{"compound": "α-rhombohedral B", "system": "+1.6% strain applied along the [11-20] axis", "method": "MACE-MPA-0 (machine-learned potential)", "mean atomic volume [Å^3/atom]": 7.2, "expt.": "unstrained B (R-3m): volume 7.32 Å³/atom (diffraction)"}
{"compound": "CePtPO", "space_group": "P4/nmm", "system": "at 4 GPa", "method": "DFT (PBEsol)", "mean atomic volume [Å^3/atom]": 15.2}
{"compound": "CdZr2Mo intermetallic", "space_group": "No. 123", "method": "PET-OMat-S (machine-learned potential)", "mean atomic volume [Å^3/atom]": 20.6}
{"compound": "Cd4OTe3", "space_group": "No. 156", "method": "HSE12", "mean atomic volume [Å^3/atom]": 30.1}
{"compound": "ZrOs2Sn", "space_group": "Fm-3m", "method": "DFT (PBEsol)", "mean atomic volume [Å^3/atom]": 16.6}
{"compound": "LaMnIn5 intermetallic", "space_group": "No. 123", "system": "under biaxial strain of -0.5% in the (100) plane", "method": "DFT (PBEsol)", "mean atomic volume [Å^3/atom]": 23.5}
{"compound": "CeSF", "space_group": "P4/nmm", "system": "+1.5% biaxial strain in the (001) plane", "method": "PET-OMat-S (machine-learned potential)", "mean atomic volume [Å^3/atom]": 18.7, "expt.": "unstrained CeSF (P4/nmm): volume 18.58 Å³/atom (diffraction)"}
{"compound": "Pb4CdS3Se2", "space_group": "No. 160", "method": "r2SCAN meta-GGA", "mean atomic volume [Å^3/atom]": 26.4}
{"compound": "Cd3Hg3SSe5", "space_group": "Cm", "method": "Stillinger-Weber (force field)", "mean atomic volume [Å^3/atom]": 27.4}
{"compound": "Al4ZrGeS10", "space_group": "No. 38", "system": "under biaxial strain of -0.5% in the (100) plane", "method": "DFT (PBEsol)", "mean atomic volume [Å^3/atom]": 20.4}
{"compound": "HfTiCu intermetallic", "space_group": "No. 129", "method": "DFT (PBEsol)", "mean atomic volume [Å^3/atom]": 16.4}
{"compound": "Ti2PbN (titanium lead nitride)", "space_group": "No. 166", "method": "HSE06 hybrid DFT", "mean atomic volume [Å^3/atom]": 15.1}
{"compound": "PbTi2SnO6 (lead titanium tin oxide)", "space_group": "No. 38", "method": "SevenNet-l3i5 (machine-learned potential)", "mean atomic volume [Å^3/atom]": 14.3}
{"compound": "SiTe2", "space_group": "No. 140", "system": "at 1.5 GPa", "method": "MACE-MPA-0 (machine-learned potential)", "mean atomic volume [Å^3/atom]": 25.5}
{"compound": "Fe6B3N2", "space_group": "No. 166", "system": "at 6 GPa", "method": "DFT (PBEsol)", "mean atomic volume [Å^3/atom]": 9.1}
{"compound": "CsScH2P2O8", "space_group": "No. 14", "method": "r2SCAN meta-GGA", "mean atomic volume [Å^3/atom]": 12.9, "expt.": "volume 12.88 Å³/atom (295 K, diffraction)"}
{"compound": "Ca2Ir3Sn", "space_group": "R-3m", "method": "r2SCAN meta-GGA", "mean atomic volume [Å^3/atom]": 19.2}
{"compound": "Mg2Ru3O8", "space_group": "C2/m", "method": "HSE06 hybrid DFT", "mean atomic volume [Å^3/atom]": 10.8}
{"compound": "Sn6S5 (tin sulfide)", "space_group": "No. 12", "method": "r2SCAN meta-GGA", "mean atomic volume [Å^3/atom]": 25.1}
{"compound": "CsKInBi", "space_group": "R3m", "method": "DFT (PBEsol)", "mean atomic volume [Å^3/atom]": 42.5}
{"compound": "Cu2AsCl", "space_group": "No. 156", "method": "PBEsol+D3(BJ)", "mean atomic volume [Å^3/atom]": 15.7}
{"compound": "BaFeRhO6", "space_group": "P312", "system": "at 1.5 GPa", "method": "DFT (PBEsol)", "remark": "doubtful", "mean atomic volume [Å^3/atom]": 13.5}
{"compound": "C28H24N2O4S4", "space_group": "No. 2", "system": "at 1 GPa", "method": "r2SCAN+D3(BJ)", "mean atomic volume [Å^3/atom]": 9.5, "expt.": "C28H24N2O4S4 (P-1) at ambient pressure: volume 10.78 Å³/atom (296 K, diffraction)"}
{"compound": "W3MoS8 (tungsten molybdenum sulfide)", "space_group": "No. 44", "system": "at 4 GPa", "method": "rev-vdW-DF2", "mean atomic volume [Å^3/atom]": 16.9}